DFT results

According to hybrid DFT (HSE06), C40 CrSi$_2$ [P6$_2$22, no. 180] has a calculated smallest valence-to-conduction band separation at the same k-point of 1.61 eV and a calculated band-gap energy (incl. SOC) of 1.38 eV. Experimentally, it has a smallest direct gap of 0.67 eV (optical absorption) and a band gap of 0.4 eV (hexagonal C40, quoted from earlier experiments).

According to r²SCAN+rVV10, iron telluride (Fe$_3$Te$_2$) [Ibam, no. 72] has an electric field gradient (EFG) V$_{zz}$ at tellurium nuclei of -4.18 ×10²¹ V/m² and a Te-site field-gradient asymmetry parameter of 0.43.